CoH3TeO6 [P63], compare: mixture; RPBE; V0 (RPBE): 10.25 Å^3/atom; RPBE enthalpy of formation ΔHf at 0 K: -0.780 eV per atom
tetragonal KMnO₄ (potassium permanganate) [I4̄2m, #121]; PBE; atomic volume: 19.2 Å^3/atom [experimental value: KMnO4 (Pnma): volume 16.20 Å³/atom (diffraction)]
trigonal Cl1 Mg2 N4 Y3 [P3m1, #156]; r²SCAN; total magnetic moment per atom: 0.00 μB per atom
full-Heusler Na₂TlSb; r²SCAN; atomic volume: 26.8 Å^3/atom
cubic KAu (potassium auride) [F4̄3m, #216]; PBE; calculated VBM–CBM gap: 2.87 eV
hexagonal As1 Co1 Mn1 [P6₃/mmc, #194]; r²SCAN; atomic volume: 13.3 Å^3/atom
orthorhombic Be1 Cs1 F3 [Cmc2₁, #36]; r²SCAN; optical dielectric constant calculated with r2SCAN: 1.97
orthorhombic As1 Rh1 Te1 [Pbca, #61]; r2SCAN+rVV10; crystallographic density Dx: 8.42 g/cc; signed distance to the hull of all other phases (positive above): -47 meV atom⁻¹; cohesive energy: 4.37 eV per atom [experimental value: As1 Rh1 Te1 (pyrite-type derivative): density 8.66 g/cm³ (298 K, X-ray density)]